First-principles data

We ran DFT (PBEsol) on AgNi8In3 (R3m, #160) (at 2.5 GPa) and found that its DOS within ~0.4 eV of EF is 1.063 states/eV per atom.
When YOBr (yttrium oxybromide) (P4/nmm, #129) (constrained to the SbOBr lattice) is calculated with B1WC, the computed energy band gap is 5.79 eV.
We ran DFT (PBEsol) on antifluorite rubidium oxide (at 1 GPa) and found that its volume is 24.1 Å³ per atom. Experiment gives Rb2O (Fm-3m) at ambient pressure a volume of 25.52 Å³/atom (diffraction).
When Pd2Au5AgHg (P1, #1) is calculated with DFT (r2SCAN), the DOS within ~0.4 eV of EF is 0.320 states/eV per atom.
When HfV2WO10 (P4, #75) (at 2.5 GPa) is calculated with hybrid DFT (HSE06), the computed energy band gap is 2.45 eV.
We ran MACE-MPA-0 (machine-learned potential) on UBi2 (uranium dibismuthide) (Pnma, #62) and found that its volume is 30.1 Å³ per atom. In the lab, UBi2 (P4/nmm) shows a volume of 29.33 Å³/atom (diffraction).
We ran PET-OMat-S (machine-learned potential) on Ni5Te8 (C2/m, #12) and found that its lowest Γ-point phonon frequency excluding acoustic modes (imaginary reported as negative) is 57.41 cm⁻¹.
We ran revM11 on Te2Se (P63mc, #186) ([0001] axis strained by +3%, remaining dimensions unchanged) and found that its computed energy band gap is 4.43 eV.
We ran r2SCAN+D3(BJ)-ATM on K3Na2AuO2Te (P-4m2, #115) and found that its average electron effective mass is 1.02 m_e.
We ran DFT (r2SCAN) on Cd3HgTe4 (Pc, #7) and found that its formation energy from the elements is -0.47 eV per atom.
We ran DFT (LDA) on Fe2B (diiron boride) (I4/mcm, #140) (at 3 GPa) and found that its DOS within ~0.2 eV of EF is 0.894 states/eV per atom, its spin polarization around the Fermi energy is -3.49 % and its largest atomic spin magnetic moment is 1.528 Bohr magnetons. As measured, Fe2B (tetragonal CuAl2-type, I4/mcm) at ambient pressure has an ordered moment of 1.9 μB (for Fe).
When BeHg3S4 (P-43m, #215) (+2.4% biaxial strain parallel to (001), zero out-of-plane strain) is calculated with hybrid DFT (HSE06), the computed energy band gap is 1.24 eV.
We ran optB88-vdW on Fe6GaSn (P-6m2, #187) and found that its magnetic moment per atom is 1.67 μB per atom.
When delafossite LaCuO2 (R-3m, #166) is calculated with r2SCAN+D4, the computed lowest direct band-gap energy E_dir is 2.752 eV.
When W5Ta (P4/mmm, #123) (-1% isotropic strain within the (001) plane) is calculated with SG4, the computed energy band gap is 0.00 eV.
When La6BiSe8 (Fm-3m, #225) is calculated with DFT (r2SCAN), the lowest Γ-point phonon frequency excluding acoustic modes (imaginary reported as negative) is 48.93 cm⁻¹.
When GaIn3AlN5 (R3m, #160) is calculated with DFT (PBEsol), the K0 is 152 GPa.
When Sc2Al3SiGe (P-1) (P-1 order with 100% unlike pairs) is calculated with SevenNet-l3i5 (machine-learned potential), the K0 is 86 GPa.
When ZnHgSSe (P3m1) is calculated with MS-B86bl, the formation energy from the elements is -0.36 eV per atom.
When Cs2CaSnO4 (P-1) (P2/m order) is calculated with MS-B86bl, the computed energy band gap is 2.51 eV.
We ran DFT (r2SCAN) on Cu2InBi3 (Amm2) and found that its theoretical density is 9.811 g/cm^3, its avg. NN distance rNN is 2.818 Å, its a is 3.317 Å, its length of lattice vector b is 5.040 Å, its cell parameter along the c axis is 17.59 Å and its avg. 1NN shell distance (Cu site) is 2.966 Å.
We ran hybrid DFT (HSE06) on IrNiAg3Pt2 (Cm) and found that its magnetic moment per atom is 0.41 μB per atom.
When CoNiAs (P4/nmm) is calculated with DFT (r2SCAN), the volume is 12.2 Å³ per atom.
When NiAg8In5 (Amm2) (at 20 GPa) is calculated with DFT (PBEsol), the volume is 15.7 Å³ per atom.